DFT results

Crystal; Space group; Case; Method; Remark; Result; experimental value
Sr2IrCu3Ga4; P-4m2; neutral Ga interstitial, 30-atom cell; hybrid DFT (HSE06); -; mean density of states in a window of roughly ±0.4 eV centred on EF 0.338 states/eV per atom; -
Ga3NP2 (010) surface; Imm2, No. 44; 16.4 Å thick film; DFT (r2SCAN); -; surface formation energy 0.91 J m⁻²; -
InAl2As2Sb; P3m1, No. 156; -; SCAN+rVV10; -; calculated occupied-unoccupied gap 0.000 eV; -
WTiO4 (100) surface; P21212, No. 18; 9.3 Å thick film; HISS; -; calculated Eg^dir 1.473 eV; -
TiNiCu2; P21/m, No. 11; -; MS0; -; mean density of states in a window of roughly ±0.2 eV centred on EF 0.568 states/eV per atom; -
Ca3MgPd8; R3m, No. 160; Cd-for-Ca substitution (CdCa) (next to 3 Ca, 1 Mg and 12 Pd), 1 in every 12 substituted; DFT (r2SCAN); -; substitution energy 1.30 eV; -
GaB4As2P2Sb; P1, No. 1; -; DFT (PBEsol); -; "hole eff. mass (directional harmonic avg.) 0.253 m₀; E_mix (ref. GaB4P4Sb and GaB4As4Sb, both I-4) 2.516 meV atom⁻¹"; -
calcium iodide (CaI2); -; Br-for-I substitution (BrI) in a sheet, 1 in every 24 substituted; DFT (r2SCAN); -; ionisation energy 7.09 eV; -
ordered PbS0.2Se0.6Te0.2; I4mm, No. 107; -; HISS; -; electron band mass 0.37 m₀; -
BeGePAs; I212121, No. 24; neutral missing P atom (VP), supercell of 64 atoms; DFT (PBEsol); -; "calculated largest energy gap near the Fermi level 0.259 eV; calculated occupied-unoccupied gap 0.000 eV"; -
β-SrHN; -; -; DFT (PBEsol); -; cell volume per atom 13.5 Å³/atom; -
LaTa2N4; Cmcm; neutral N vacancy (next to 2 Ta), 42-atom cell; HSE03; -; mean density of states in a window of roughly ±0.4 eV centred on EF 0.189 states/eV per atom; -
Mg3Rh2Cu; P4/mmm, No. 123; -; PET-OMAD-S (machine-learned potential); -; formation energy from the elements -0.32 eV/atom; -
GdTe2; P4/nmm; (100) surface, 4.4 Å film; DFT (PBEsol); -; work function Φ 5.37 eV; -
Ge2Si; P31m, No. 157; neutral missing Si atom (VSi), supercell of 36 atoms; DFT (r2SCAN); doubtful; "net μ_spin per cell 0.499 μB; highest spin moment of any atom 0.145 μB"; -
Ir3Zn; P-6m2, No. 187; -; MACE-MPA-0 (machine-learned potential); -; formation energy from the elements -0.03 eV/atom; -
Mg3Se2Te (010) surface; Cc, No. 9; 6.5 Å thick film; DFT (r2SCAN); -; surface formation energy 0.47 J m⁻²; -
dibarium silicide (Ba2Si); Pnma, No. 62; (010) surface plane, 13.2 Å thick film; DFT (PBEsol); -; CBM depth below vacuum 2.22 eV; -
silver thiogallate (AgGaS2); P3m1, No. 156; -; PET-OMAD-S (machine-learned potential); -; "C44 10.90 GPa; Poisson's ratio from the Hill-averaged bulk and shear moduli 0.425; polycrystalline longitudinal sound velocity 4.238 km s⁻¹; aggregate shear-wave velocity VS 1.531 km s⁻¹; θD from elastic constants 196.1 K"; AgGaS2 (I-42d): Poisson's ratio 0.37, Debye temperature 255 K
Heusler MnRu2Ga; Fm-3m, No. 225; -; PET-OMat-S (machine-learned potential); not the ground state; cell volume per atom 13.4 Å³/atom; -
Hf2FeCo4Ni2; C2; -; DFT (r2SCAN); -; cell volume per atom 12.8 Å³/atom; -
pyrite-type GeN2; -; -; B1WC; -; "calculated largest energy gap near the Fermi level 3.899 eV; calculated occupied-unoccupied gap 3.899 eV"; -
La2ScRh4Ge3; C222; Ga substituting for Ge (8-fold site), 1 in 9; DFT (r2SCAN); -; "unit-cell parameter a 5.918 angstrom; unit-cell parameter b 5.920 angstrom; c-axis lattice parameter 10.93 angstrom; average nearest-neighbor distance at the 8-coordinate dopant site 2.805 angstrom; relative change in volume per atom 0.235 %"; -
Cs2PdTe2; Immm; (010) surface, 16.4 Å film; hybrid DFT (HSE06); -; CBM depth below vacuum 3.14 eV; -
Ti2TaNi (110) surface; P4/mmm, No. 123; 4.2 Å thick film; SOGGA; -; mean density of states in a window of roughly ±0.2 eV centred on EF 1.645 states/eV per atom; -
Ni2SnO4; Fd-3m; -; r²SCAN0; -; magnetization M 0.57 μB per atom; -
ZrNi2Cu; I4/mmm; (100) surface, 3.8 Å film; DFT (PBEsol); -; mean density of states in a window of roughly ±0.2 eV centred on EF 1.137 states/eV per atom; -
RuCo2PtAl4 (11-20) surface; R-3m, No. 166; 10.3 Å thick film; hybrid DFT (HSE06); -; calculated energy gap 0.00 eV; -
V7Ir; I4/mmm; neutral Ir vacancy, 32-atom cell, V-rich; GAM; doubtful: it includes the strain energy of another functional's geometry; defect formation energy 4.19 eV; -
Bi2Si3O9; P63/m; Co substituting for Bi, 1 in 4; SCAN+rVV10; -; "net μ_spin per cell 4.001 μB; highest spin moment of any atom 3.007 μB"; -
LiY; Cmmm, No. 65; -; PET-OMat-S (machine-learned potential); doubtful: the cell and its end members may not have kept one structure; ΔH_mix from the P63/mmc end members Li and Y 133.3 meV atom⁻¹; -
Sr2MgBi2; Cmc21; -; DFT (PBEsol); -; electron band mass 0.05 m₀; -